Computed values

α-NaOH [Cmcm], +1.5% biaxial strain in the (001) plane by PET-OMat-S (machine-learned potential) => atomic volume 11.6 Å3/atom [observed: unstrained NaOH (P21/m): volume 10.98 Å³/atom (diffraction)]
InBeAs [P63/mmc, #194] by revPBE => atomic volume 21.5 Å3/atom
NbW3S8 [Cm], -1% uniaxial strain along [010] by GFN1-xTB (tight binding) => calculated bandgap energy 0.00 eV
Sr2HfZrO6 [I4/m] by DFT-PBE => atomic volume 14.1 Å3/atom
ordered Zr0.75Ti0.25Se2 [P-43m, #215] by MACE-MPA-0 (machine-learned potential) => E_f -1.03 eV/atom
zincblende BeS [F-43m, #216], -0.75% uniaxial strain along [001] by DFT-PBEsol => elastic strain energy 0.308 meV per atom, stress along the uniaxial loading direction (positive for tension) -0.901 GPa
Tl2MnNb6O18 [P-3m1] by PBE+U => atomic volume 15.5 Å3/atom
ordered Hf0.5Zr0.5As2 [Pmn21, #31], +3% biaxial strain in the (100) plane by revPBE => DOS within ~0.4 eV of EF 0.179 states/eV per atom, elastic strain energy 21.28 meV per atom, average in-plane stress (tensile positive) 5.510 GPa
Cr4ZnSiC2 [P-6m2, #187], -0.8% biaxial strain in the (0001) plane by DFT-PBEsol => atomic volume 10.4 Å3/atom
GeSiN2O [Cm], +1.5% uniaxial strain along [010] by DFT-PBE => electron effective mass m* 0.45 m_0
LiScO2 [I41/amd, #141] by r²SCAN0 => calculated lowest direct bandgap 6.932 eV
WNbSSe3 [P3m1, #156] by GFN1-xTB (tight binding) (remark: doubtful: it relaxed to a cell whose proportions differ from the given one's by over 8%) => DOS within ~0.2 eV of EF 0.805 states/eV per atom
Ni6SbTe2 [I4mm, #107], +2% biaxial strain in the (110) plane, other dimensions held by DFT (LDA) => avg. NN distance rNN 2.526 Å, minimum distance from Te to its nearest neighbors 2.476 Å, maximum first-shell bond length around tellurium 2.696 Å
ordered Ge0.5Si0.5O2 [I-4, #82], +1% uniaxial strain along [001] by DFT-PBEsol => atomic volume 15.5 Å3/atom
In4Al3P7 [R3m, #160] by PBE+D3(BJ) (remark: doubtful: it includes the strain energy of another functional's geometry) => E_f -0.37 eV/atom
Ni3Ag3Sn2 [Pmm2, #25] by DFT-r2SCAN => DOS within ~0.2 eV of EF 0.555 states/eV per atom